| Formula | Space group | Case | lab value | Theory | Remark | Result |
|---|---|---|---|---|---|---|
| TiSnPt2S8 | P2/m, #10 | - | - | r2SCAN+rVV10 | - | unit-cell parameter a 6.191 Å; b lattice parameter 3.540 Å; c 11.00 Å; ρ 5.601 g/cm3; average distance from each atom to its closest neighbor 2.429 Å; conventional unit cell angle β 90.28 degrees |
| Zr2Ti2C3 | C2/m, #12 | - | - | r2SCAN meta-GGA | - | shortest Zr–neighbor distance in the first coordination shell 2.293 Å; longest Zr–neighbour distance in the first coordination sphere 2.382 Å |
| Ga2AlP3 | Cm, #8 | pressurized to 3 GPa | - | DFT (PBEsol) | - | hole conductivity effective mass (directional harmonic mean) 0.320 m0 |
| AmO2 | Fm-3m | - | - | AM05+U | - | net spin moment 1.67 μ_B/atom |
| delta-TaN | Fm-3m, #225 | pressurized to 7.5 GPa | TaN (P6/mmm) at ambient pressure: volume 11.31 Å³/atom (diffraction) | HSE06 hybrid DFT | - | volume 10.3 A^3/atom |
| AgSb2PSe2 | I-4m2, #119 | - | - | r2SCAN meta-GGA | - | DOS within ~0.2 eV of E_F 0.376 states/eV per atom |
| Al4CO4 | Cmc21, #36 | - | - | HSE06 hybrid DFT | - | calculated electronic band gap 5.22 eV |
| Zr3Ir2PdGaAl2 | Amm2, #38 | lattice parameters set to Ti3Ir2PdGaAl2 values | - | r2SCAN meta-GGA | - | calculated electronic band gap 0.00 eV |
| V5Ni | P63/mmc | +5.4% shear strain between [1-100] and [0001] | - | r2SCAN meta-GGA | - | average distance from each atom to its closest neighbor 2.466 Å; shortest V–neighbor distance in the first coordination shell 2.320 Å; longest V–neighbour distance in the first coordination sphere 3.101 Å |
| BaAg2SiSe2Te2 | Fmm2 | +1% uniaxial strain along [001] | - | PET-OMAD-S (machine-learned potential) | - | volume 28.2 A^3/atom |
| Ba3SrFe2O9 | P-3m1, #164 | - | - | r2SCAN meta-GGA | - | largest single-site spin moment (m_max) 2.396 μB |
| TlRbSn2O3 | R-3m, #166 | lattice parameters set to CsRbSn2O3 values | - | DD-PBE0 | - | calculated smallest valence-to-conduction band gap at the same k-point 2.468 eV; median photon energy of the optical transitions 4.849 eV |
| Mg2Co10As3P | C2, #5 | - | - | MACE-MPA-0 (machine-learned potential) | without LO-TO splitting | highest-frequency Γ mode without LO–TO splitting 372 cm-1 |
| Ca2MnBiO6 | C2/m, #12 | -0.8% uniaxial strain parallel to [010] | - | PBEsol+DMFT | - | largest local d moment surviving at long times in the paramagnet 3.144 μB; largest unscreened (instantaneous) d-shell local moment 3.344 μB |
| YPd5Al4 | P4/mmm | -1.5% uniaxial strain along [100] | - | HSE06 hybrid DFT | - | DOS within ~0.2 eV of E_F 0.317 states/eV per atom |
| Ni5AuCu4Bi2 | Cm, #8 | - | - | HSE06 hybrid DFT | - | formation energy per atom 0.11 eV atom⁻¹ |
| Sc4Ni3In | R-3m, #166 | lattice parameters set to Sc4Pd3In values | - | DFT (PBEsol) | - | B_0 68 GPa |
| Ti3W | Immm, #71 | - | - | rev-vdW-DF2 | - | DOS within ~0.2 eV of E_F 1.389 states/eV per atom; ⟨v_F⟩ 2.661 10⁵ m/s |
| Ti3MnPd4 | P4/mmm | - | - | r2SCAN+rVV10 | - | DOS within ~0.2 eV of E_F 0.559 states/eV per atom |
| Ni6CuAgIn4 | I4/mmm, #139 | - | - | PET-OMat-S (machine-learned potential) | - | elastic modulus C44 57.43 GPa; ν (Hill average) 0.413; polycrystalline longitudinal sound velocity 4.106 km/s; shear sound speed (polycrystalline) 1.579 km/s; Debye temperature from elastic constants 218.0 K |
| AuCuZn2 | Pmmn | - | - | DFT-LDA | - | DOS within ~0.2 eV of E_F 0.277 states/eV per atom |
| Au2ZnGa3 | Pn-3m | - | - | MACE-MPA-0 (machine-learned potential) | without LO-TO splitting | highest-frequency Γ mode without LO–TO splitting 168 cm-1 |
| CoSnBi | R-3m, #166 | - | - | rVV10 | without LO-TO splitting | highest-frequency Γ mode without LO–TO splitting 179 cm-1 |
| HfZrAsP | P-6m2, #187 | - | - | HISS | - | volume 18.8 A^3/atom |